Calculated properties

## triclinic CoY6Br10 (space group P-1, #2), uniaxial [100] strain of -1%
PBEsol results
remark: doubtful: the cells may differ in a second way, such as a distortion that only some of them made, so their differences needn't come from the stated change
lattice constant b: 8.930 angstrom
unit-cell edge length c: 8.884 angstrom
mass density: 4.576 g/cm³
mean NN distance: 2.736 angstrom
shortest Co–neighbor distance in the first coordination shell: 2.503 angstrom
d_max from Co to its first coordination shell: 2.621 angstrom

## RbOH (space group Cmcm), +2% biaxial strain in the (001) plane
PBE results
remark: doubtful
lattice constant b: 12.71 angstrom
d_max from Rb to its first coordination shell: 3.382 angstrom

## orthorhombic TiTa5C6 (space group Cmmm, #65), uniaxial [100] strain of -0.75%
PBEsol results
remark: doubtful: the k-mesh, or the interpolation on it, may be too coarse
lattice constant b: 13.25 angstrom
shortest Ta–neighbor distance in the first coordination shell: 2.184 angstrom
d_max from Ta to its first coordination shell: 2.251 angstrom

## PbO (space group Pmn21)
PBE+D3(BJ) results
remark: doubtful
lattice constant b: 5.950 angstrom
unit-cell edge length c: 3.593 angstrom
mean Pb-site bond distance (CN = 3): 2.345 angstrom

## NbGaTe2Se2, two-dimensional crystal
PBE results
remark: doubtful
lattice constant b: 6.958 angstrom

## orthorhombic Ga (space group Cmcm, #63)
PBEsol results
remark: doubtful
lattice constant b: 8.053 angstrom
observed: a = 2.9, b = 8.13, c = 3.17 Å (257 K, diffraction, on the paper's own axes)

## AuCuSn8 (space group C222)
PBEsol results
remark: doubtful: the k-mesh, or the interpolation on it, may be too coarse
lattice constant b: 11.61 angstrom
unit-cell edge length c: 6.452 angstrom
mass density: 8.337 g/cm³
mean NN distance: 2.772 angstrom
shortest Au–neighbor distance in the first coordination shell: 2.858 angstrom
d_max from Au to its first coordination shell: 2.895 angstrom

## monoclinic CoMnB2 (space group P21/m, #11)
PBEsol results
remark: not the ground state; doubtful
lattice constant b: 2.972 angstrom
unit-cell edge length c: 5.630 angstrom

## orthorhombic BP (space group Fmm2, #42)
rev-vdW-DF2 results
remark: doubtful
lattice constant b: 7.347 angstrom